{"compound": "lutetium", "space_group": "P6_3/mmc, #194", "system": "+3% biaxial strain in the (0001) plane, other dimensions held", "method": "PBE", "electronic DOS in a window of about ±0.2 eV centered on the Fermi energy [states/eV per atom]": 1.766, "Fermi-surface average of v_F [10⁵ m/s]": 2.874, "energy difference ΔE with respect to the unstrained lattice [meV/atom]": 19.67, "average in-plane normal stress (+ tensile, − compressive) [GPa]": 3.283}
{"compound": "ZrTiN2", "space_group": "R-3m", "method": "r2SCAN", "electronic DOS in a window of about ±0.2 eV centered on the Fermi energy [states/eV per atom]": 0.393, "Fermi-surface average of v_F [10⁵ m/s]": 6.804}
{"compound": "PtRhTi2", "space_group": "P4/mmm, #123", "method": "PBEsol", "electronic DOS in a window of about ±0.2 eV centered on the Fermi energy [states/eV per atom]": 1.204, "Fermi-surface average of v_F [10⁵ m/s]": 3.372}
{"compound": "CGe4Sn", "space_group": "I-4m2, #119", "method": "PBEsol", "electronic DOS in a window of about ±0.2 eV centered on the Fermi energy [states/eV per atom]": 0.246}
{"compound": "B2 cobalt aluminide", "space_group": "Pm-3m, #221", "system": "-1% biaxial strain in the (001) plane", "method": "PBEsol", "electronic DOS in a window of about ±0.2 eV centered on the Fermi energy [states/eV per atom]": 0.401, "Fermi-surface average of v_F [10⁵ m/s]": 2.965, "Drude plasma energy ħω_p averaged over directions [eV]": 4.085, "in-plane Drude plasma frequency [eV]": 4.004, "Drude plasma frequency for light polarized along c [eV]": 4.242, "bulk resistivity × MFP, directional mean [10⁻¹⁶ Ω m²]": 16.49}
{"compound": "purple plague (AuAl2)", "system": "+2% biaxial strain in the (001) plane, other dimensions held", "method": "r2SCAN", "electronic DOS in a window of about ±0.2 eV centered on the Fermi energy [states/eV per atom]": 0.298, "Fermi-surface average of v_F [10⁵ m/s]": 11.10, "Drude plasma energy ħω_p averaged over directions [eV]": 7.625, "in-plane Drude plasma frequency [eV]": 7.692, "Drude plasma frequency for light polarized along c [eV]": 7.488, "bulk resistivity × MFP, directional mean [10⁻¹⁶ Ω m²]": 10.42}
{"compound": "L10 GaTi", "system": "on the lattice of TiAl", "method": "LDA", "electronic DOS in a window of about ±0.2 eV centered on the Fermi energy [states/eV per atom]": 0.728, "Fermi-surface average of v_F [10⁵ m/s]": 4.142, "largest on-site spin moment [Bohr magnetons]": 0.000}
{"compound": "hcp yttrium", "space_group": "P6_3/mmc, #194", "method": "PBEsol", "electronic DOS in a window of about ±0.2 eV centered on the Fermi energy [states/eV per atom]": 1.943, "Fermi-surface average of v_F [10⁵ m/s]": 2.592, "shear modulus (VRH average) [GPa]": 26.69, "E_Hill [GPa]": 66.15, "elastic constant C11 [GPa]": 76.80, "elastic constant C12 [GPa]": 23.53, "lab value": "shear modulus 25.8 GPa (hcp), Young's modulus 66.29 GPa, C11 77.9 GPa (295 K, measured values compiled by Hearmon), C12 28.5 GPa (hcp, single crystal, 350 K)"}